- TiSSe, nanosheet: HSE03 (remark: doubtful: this k-mesh is coarse for a metal) electron work function 5.29 eV
- Cd2SeS (space group P-4m2), -1% uniaxial strain along [100]: CHGNet 0.3.0+D3(BJ) (machine-learned potential) (remark: without LO-TO splitting) top zone-centre optical mode 232 cm⁻¹
- NbN (space group P63mc): r2SCAN electronic density of states near the Fermi level (within about 0.2 eV) 0.261 states/eV per atom, mean Fermi speed 3.221 10⁵ m/s
- barium silver arsenide (BaAgAs) (space group P63/mmc): vdW-DF-C09 (remark: doubtful: it includes the strain energy of another functional's geometry) formation energy from the elements -0.90 eV/atom
- rhombohedral Cr2Se3 (space group R-3): optB86b-vdW computed band gap 0.00 eV
- K4CuAgP2 (space group C2/m), +1.5% biaxial strain in the (100) plane, other dimensions held: r2SCAN computed min. direct gap 1.488 eV
- CuAuSn8 intermetallic (space group C222): LAK (remark: doubtful) electronic density of states near the Fermi level (within about 0.2 eV) 0.456 states/eV per atom
- NiPS3 (space group C2/m), +3% biaxial strain in the (001) plane, other dimensions held: vdW-DF-cx net magnetization 0.00 μB per atom
- Zn2STe (space group P3m1): MACE-MPA-0 (machine-learned potential) V/N 24.8 Å³/atom
- CSi9 (space group I-4): PBEsol formation energy from the elements 0.05 eV/atom
- hafnium titanium selenide (HfTiSe4) (space group Cmmm): LDA electronic density of states near the Fermi level (within about 0.2 eV) 0.162 states/eV per atom
- Ti3S4Se2, sheet: PW91 electronic density of states near the Fermi level (within about 0.2 eV) 0.214 states/eV per atom
- titanium platinum silicide (TiPtSi2) (space group Pm), +3% uniaxial strain along [100]: PBEsol V/N 15.2 Å³/atom
- titanium vanadium silicide (TiVSi4) (space group Amm2): PET-OMat-S (machine-learned potential) V/N 13.7 Å³/atom
- CaCu3Zn2 intermetallic (space group Cmmm): PBEsol (remark: doubtful: it includes the strain energy of another functional's geometry) formation energy from the elements -0.18 eV/atom
- Pb2GeSiO8 (space group Cmm2): r2SCAN V/N 11.0 Å³/atom
- CsBa2PI2 (space group P-6m2): SevenNet-l3i5 (machine-learned potential) K0 18 GPa
- molybdenum rhenium sulfide (MoReS4), nanosheet, +1% biaxial strain in its plane: r2SCAN+SOC electron work function 4.47 eV
- SiGe (space group I-4m2), -0.8% biaxial strain in the (001) plane: GFN1-xTB (tight binding) (remark: doubtful: the gap is so narrow that the bands may be inverted) average electron effective mass 0.32 mₑ
- C15 ScAl2, +4.5% biaxial strain in the (001) plane: r2SCAN V/N 19.3 Å³/atom
- Ta3Ti2WN6 (space group P3), +2.4% biaxial strain in the (0001) plane: PBE out-of-plane strain normal to (0001) -0.924 %
- molybdenum rhenium tin sulfide (MoReSn2S8) (space group Pmm2), +1% uniaxial strain along [001]: rev-vdW-DF2 computed band gap 0.00 eV
- NiPt intermetallic (space group R-3m), +2.4% uniaxial strain along [0001]: LDA electronic density of states near the Fermi level (within about 0.2 eV) 1.628 states/eV per atom, mean Fermi speed 3.213 10⁵ m/s, spin polarization P close to the Fermi level -60.92 %, max. atomic spin moment ms 0.731 Bohr magnetons; vs measured: unstrained Ni0.5Pt0.5 (alloy, Fm-3m): ordered moment 0.28 μB (for Ni, magnetic diffuse neutron scattering)
- NbSiC2 (space group P-4m2): PBE formation energy from the elements 0.21 eV/atom